Within r2SCAN, Mn2SiO4 (space group R-3, rhombohedral) is found to have a bulk modulus B of 114 GPa. Experiment gives Mn2SiO4 (Pnma) a bulk modulus of 129.8 GPa (single crystal, 295 K, Brillouin spectroscopy).
Within r2SCAN, MnCo2B (space group Immm) is found to have a bulk modulus B of 192 GPa.
La4Ti2O9 (space group P2/c) was studied in r²SCAN+U, where its bulk modulus B equals 125 GPa.
Within r2SCAN, MnAl2B6 (space group R-3m, rhombohedral) is found to have a bulk modulus B of 190 GPa.
Within r²SCAN+rVV10, Cu2Mn4WTe8 (space group P-42m) is found to have a bulk modulus B of 21 GPa.
MgFeGeVO6 (space group P1) was studied in r²SCAN+U, where its bulk modulus B equals 178 GPa.
Cu2ScO4 (space group C2/c, monoclinic) was studied in r²SCAN+U, where its bulk modulus B equals 185 GPa.
Within r2SCAN, Ac4Fe4NiGe7 (space group Cm) is found to have a bulk modulus B of 81 GPa.
Within r²SCAN+rVV10, Sn2(PO4)Cl (space group P21, monoclinic) is found to have a bulk modulus B of 21 GPa.
KMgP (space group P4/nmm) was studied in r²SCAN+rVV10, where its bulk modulus B equals 35 GPa.
Within r2SCAN, Sc2Nb3V2Mn8 (space group I-4, tetragonal) is found to have a bulk modulus B of 78 GPa.
AuInTe2 (space group I-42m, tetragonal) was studied in r2SCAN, where its bulk modulus B equals 19 GPa.
Mn5O8 (space group P4332) was studied in r²SCAN+U, where its bulk modulus B equals 147 GPa.
Cu3ZnTe4 (space group I-42m, tetragonal) was studied in r²SCAN+rVV10, where its bulk modulus B equals 62 GPa.
Within r2SCAN, YMn2ScO6 (space group P31m, trigonal) is found to have a bulk modulus B of 179 GPa.
WNiBe (space group Pnma, orthorhombic) was studied in r2SCAN, where its bulk modulus B equals 256 GPa.
Mg3Mo2O6 (space group C2/c, monoclinic) was studied in r²SCAN+U, where its bulk modulus B equals 146 GPa.
Within r²SCAN+U, Li8Mn3Ti4O15 (space group Cm) is found to have a bulk modulus B of 110 GPa.
(H3O)Fe2O(AsF6)4F (space group Pmc21, orthorhombic) was studied in r²SCAN+U+rVV10, where its bulk modulus B equals 23 GPa.
Within r²SCAN+U, orthorhombic RbFeO2 is found to have a bulk modulus B of 58 GPa.
Within r2SCAN, MgReN3 (space group Cc, monoclinic) is found to have a bulk modulus B of 71 GPa.
Ca2NiCoN2 (space group P42/mnm, tetragonal) was studied in r2SCAN, where its bulk modulus B equals 113 GPa.
ReMn3Al2Ge2 (space group P-4m2) was studied in r2SCAN, where its bulk modulus B equals 129 GPa.
Ta4NiH5 (space group F222, orthorhombic) was studied in r2SCAN, where its bulk modulus B equals 208 GPa.
Within r2SCAN, Mn3Ni2N (space group P4132, cubic) is found to have a bulk modulus B of 150 GPa.
Mg3Fe4Pd6ZnAl6 (space group Pmmm, orthorhombic) was studied in r2SCAN, where its bulk modulus B equals 125 GPa.
Within r2SCAN, Zr10CoPd10Pb9Bi (space group Pmm2, orthorhombic) is found to have a bulk modulus B of 118 GPa.
Within PBEsol, NiPd3 (space group P63/mmc, hexagonal) is found to have a bulk modulus B of 203 GPa.
Zr2SnSe5 (space group Cm, monoclinic) was studied in r²SCAN+rVV10, where its bulk modulus B equals 31 GPa.
Within r2SCAN, antiperovskite Fe3NiN is found to have a bulk modulus B of 205 GPa.
Within r²SCAN+U, Ru3O8 (space group P21/c, monoclinic) is found to have a bulk modulus B of 134 GPa.
Ca2Mg2OF6 (space group Fd-3m, cubic) was studied in r2SCAN, where its bulk modulus B equals 98 GPa.